First-principles data

[PBE] Pt3Ir3Mn2B2 in P4mm: density of states N(E) averaged over approximately EF ± 0.2 eV = 0.488 states/eV per atom, spin polarisation in the vicinity of the Fermi level = 29.72 %, maximum site-projected spin moment = 4.281 μ_B
[PBE] HfSn2SiO8 in Cmmm, +3% biaxial strain in the (001) plane: directional harmonic mean hole mass ⟨1/mh*⟩⁻¹ = 2.098 m_0, strain energy = 18.99 meV atom⁻¹, average of the two in-plane principal stresses (tension taken as positive) = 8.229 GPa
[PBE] Rh: average volume per atom = 14.2 Å³/atom [experimental value: volume 13.75 Å³/atom (diffraction)]
[LDA] Ga3InTe4 in P3m1: average volume per atom = 29.9 Å³/atom